How well do first-principles methods describe SmMnGe (P4/nmm)?

Lattice constant a: calculated: DFT-PBEsol 3.951 Å | measured: 4.134 Å (powder diffraction)
Lattice constant c: calculated: DFT-PBEsol 7.368 Å | measured: 7.375 Å (powder diffraction)